Formula, Symmetry, Case, experiment, Theory, Remark, Computed smallest direct gap [eV]
orthorhombic Li3PS2Se2, Fmm2, -, -, HSE06@PBE, "doubtful: the step to a band edge, which was taken from another method's bands, may not hold here", 3.268
KInTe2, I4/mcm, "(101) surface, 11.1 Å film", -, PBEsol, -, 1.338
1T-HfSe2, P-3m1, "sheet, 4 layers", "bulk HfSe2 (1T, P-3m1): smallest direct gap = 2.02 eV (reflectivity)", LDA, -, 1.250
romarchite (tin monoxide), -, "free-standing 2D crystal, 5 layers", bulk SnO (P4/nmm): smallest direct gap = 2.27 eV, rVV10, -, 1.724